trigonal Te (space group P3121)
functional: PBEsol+D3
minimum optical phonon frequency ω_min at the Γ point (imaginary modes negative): 75.83 cm-1

ReO3-type O3W, under biaxial strain of +2.4% in the (001) plane, other dimensions fixed
functional: GGA-PBEsol
minimum optical phonon frequency ω_min at the Γ point (imaginary modes negative): -365.4 cm-1

TiW (space group Cmmm), -2% (001) biaxial strain
functional: GGA-PBEsol
minimum optical phonon frequency ω_min at the Γ point (imaginary modes negative): 153.0 cm-1

Be (space group P6_3/mmc), +0.8% (0001) biaxial strain
functional: GGA-PBEsol
minimum optical phonon frequency ω_min at the Γ point (imaginary modes negative): 469.9 cm-1

Si-XII
functional: GFN1-xTB (tight binding)
minimum optical phonon frequency ω_min at the Γ point (imaginary modes negative): 127.8 cm-1

Sr2GaTaO6 (space group Fm-3m), +2% biaxial strain in the (110) plane
functional: GGA-PBEsol
minimum optical phonon frequency ω_min at the Γ point (imaginary modes negative): -112.6 cm-1
one-third of the trace of the high-frequency dielectric tensor: 4.563
directionally averaged long-wavelength refractive index: 2.136

AlCu (space group P-6m2), +0.8% (0001) biaxial strain
functional: SevenNet-l3i5 (machine-learned potential)
minimum optical phonon frequency ω_min at the Γ point (imaginary modes negative): 170.8 cm-1

Al4Te2SeS (space group Pm)
functional: MACE-MPA-0 (machine-learned potential)
minimum optical phonon frequency ω_min at the Γ point (imaginary modes negative): 33.14 cm-1

CaSSbY (space group P4/mmm)
functional: GGA-PBEsol
minimum optical phonon frequency ω_min at the Γ point (imaginary modes negative): 38.33 cm-1

GeSi5 (space group Pmma), at 4.5 GPa
functional: SevenNet-0 (machine-learned potential)
minimum optical phonon frequency ω_min at the Γ point (imaginary modes negative): 76.13 cm-1

RuCuAl2 (space group P4/mmm), -2% biaxial strain in the (100) plane
functional: GGA-PBE
minimum optical phonon frequency ω_min at the Γ point (imaginary modes negative): 140.6 cm-1

wurtzite AsGa
functional: GGA-PBE
minimum optical phonon frequency ω_min at the Γ point (imaginary modes negative): 55.82 cm-1

CoCu3 (space group Pmm2)
functional: PET-OMat-S (machine-learned potential)
minimum optical phonon frequency ω_min at the Γ point (imaginary modes negative): 107.3 cm-1

β-AlCo, uniaxial strain ∥ [111]: +4.5%
functional: LDA
minimum optical phonon frequency ω_min at the Γ point (imaginary modes negative): 281.7 cm-1

Rh2Si2Y (space group I4/mmm)
functional: r²SCAN
minimum optical phonon frequency ω_min at the Γ point (imaginary modes negative): 136.4 cm-1

beta-quartz GeO2 (space group P6_222)
functional: GGA-PBEsol
minimum optical phonon frequency ω_min at the Γ point (imaginary modes negative): -110.9 cm-1
one-third of the trace of the high-frequency dielectric tensor: 2.776
directionally averaged long-wavelength refractive index: 1.666
birefringence Δn (ne − no): 0.011
expt.: GeO2 (P42/mnm): electronic permittivity 4.1 (in the basal plane); GeO2 (hexagonal, P3121): size of the birefringence 0.04; GeO2 (quartz, P3121): refractive index 1.735